trigonal ZnAl2 (P-3m1, trigonal), (0001)-plane biaxial strain: -2% by r²SCAN (remark: doubtful: the k-mesh, or the interpolation on it, may be too coarse) -> min. optical phonon freq. at Γ (imag. as negative) 99.63 cm⁻¹
hexagonal Pb6SSe4Te (P-6m2, hexagonal) by PBE (remark: without LO-TO splitting) -> maximum zone-center phonon frequency (no LO-TO splitting) 183 cm⁻¹
orthorhombic Ba2TiRuO6 (Amm2, orthorhombic), (001)-plane biaxial strain: +1.5% by PBEsol+U (remark: doubtful) -> DOS within ~0.2 eV of EF 0.392 states/eV per atom, spin polarisation in the vicinity of the Fermi level 11.26 %, maximum site-projected spin moment 0.233 μ_B, strain-induced change in total energy 5.821 meV atom⁻¹, mean in-plane stress σ∥ (positive = tensile) 5.045 GPa
tetragonal Ca2In3As3 (P4mm, tetragonal) by PBEsol -> E_form -0.5 eV per atom
defect stannite ZnIn2Se4 (I-42m) by PBE (remark: doubtful: it includes the strain energy of another functional's geometry) -> total energy with respect to the Aem2 structure -9.140 meV atom⁻¹
galena (PbS) (Fm-3m, cubic) by TPSS (remark: without LO-TO splitting) -> maximum zone-center phonon frequency (no LO-TO splitting) 80 cm⁻¹ [experiment: highest zone-centre phonon 65.04 cm⁻¹ (300 K, zone-centre TO phonon)]
monoclinic Y3Sc4N7 (C2/m, monoclinic), 52% unlike-species pairs, C2/m ordering by PBE -> ΔE relative to the C2/m ordered structure (48% unlike pairs) 8.471 meV atom⁻¹
B20 MnSi by optB88-vdW -> DOS within ~0.2 eV of EF 0.681 states/eV per atom, spin polarisation in the vicinity of the Fermi level -39.73 %, maximum site-projected spin moment 0.956 μ_B [experiment: ordered moment 0.4 μB (B20, for Mn, approximate, low-temperature helical phase)]
Sn3GeO8 (Cmmm), +2% uniaxial strain along [010], other dimensions held by PBEsol -> average electron effective mass 0.17 m₀
Pb2SnTiO6 (Pmm2) by PBE -> lattice parameter a 3.868 Å, b-axis lattice constant 7.736 Å, lattice parameter c 4.960 Å, calculated density 7.575 g/cm³, ⟨dNN⟩ 2.039 Å, shortest Pb nearest-neighbor distance 2.482 Å
tetragonal Ni2Cu (I4/mmm, tetragonal) by LDA (VWN) -> net spin moment 0.3 μ_B/atom
tetragonal CoNiCuAl (P4mm, tetragonal) by MACE-MPA-0 (machine-learned potential) -> V/N 12 Å^3/atom
trigonal WSnS3Se (P3m1, trigonal), (0001)-plane biaxial strain: +2% by PBE+D3(BJ) -> lattice parameter a 3.422 Å, lattice parameter c 12.18 Å, calculated density 6.422 g/cm³, ⟨dNN⟩ 2.539 Å, shortest W–X distance (X in the first shell) 2.474 Å, longest W bond length in the first coordination shell 2.474 Å
orthorhombic BaPbZr2O6 (Pmm2, orthorhombic) by r²SCAN (remark: doubtful: it includes the strain energy of another functional's geometry) -> E_form -3.2 eV per atom
trigonal GaAlN2 (P3m1, trigonal) by HSE06@PBE -> calculated band-gap energy 4.2 eV
ScSbSe2Te (R3m) by LAK -> calculated band-gap energy 1.2 eV